Computed values

Q: What does optB88-vdW give for BaPbBO₃Br (P3) (remark: doubtful: the cell and its end members may not have kept one structure)?
A: The energy of mixing from Pb2BO3Br and Ba2BO3Br in the P321 structure is -31.54 meV/atom.

Task: estimate the r2SCAN+D3(BJ) result for In₂TeS₄ (C2/m) (-1.5% isotropic strain within the (001) plane).
Answer: volume 26 Å³/atom

Task: estimate the r2SCAN+SOC result for Mg6Hf2ZrIn3 (C2/m).
Answer: density of states within about 0.4 eV of the Fermi level 0.415 states/eV per atom

Q: What does HSE06 give for Pb₄MgSe₂Te₃ (R3m)?
A: The calculated smallest direct gap is 1.098 eV.

Task: estimate the PET-OMat-S (machine-learned potential) result for Rb2Mg2AsBi (P4mm).
Answer: elastic constant C44 9.87 GPa, Poisson's ratio (Hill average) 0.227, longitudinal speed of sound in a polycrystal 2.930 km/s, transverse speed of sound in a polycrystal 1.742 km/s and elastic Debye temperature 178.4 K

Q: What does AM05 give for Ag₄SiGeSe₂S₄ (Cm) (remark: doubtful: it includes the strain energy of another functional's geometry)?
A: The formation energy is -0.2 eV/atom.

Q: What does DD-r2SCANH+SOC give for yttrium orthoaluminate (Imma) (uniaxially strained by -1% along [100])?
A: The calculated band gap is 7.2 eV.

Task: estimate the SCAN+rVV10 result for aluminum arsenide (P4₂/mnm).
Answer: formation energy -0.5 eV/atom
Experiment gives AlAs (F-43m) a formation enthalpy of -27.8 kcal/mol (298 K).

Task: estimate the r2SCAN+D3(BJ) result for chalcopyrite silver aluminium telluride (biaxially strained by +1.6% in the (110) plane, cell otherwise fixed).
Answer: calculated smallest direct gap 1.637 eV
In experiments on unstrained AgAlTe2 (I-42d), the band gap is 2.27 eV (300 K, room-temperature measurement quoted from Tell et al.).

Task: estimate the PBEsol+SOC result for lutetium(III) sulfide (R3̄).
Answer: calculated band gap 2.0 eV
As measured, Lu2S3 (R-3c) has a band gap of 3.2 eV.

Task: estimate the HSE06 result for boron monoselenide (P3̄m1) (remark: doubtful: it includes the strain energy of another functional's geometry).
Answer: energy relative to the R-3m structure 0.13 meV/atom

Task: estimate the vdW-DF2 result for FeAlF₅ (Immm).
Answer: largest spin moment on one atom 3.654 μB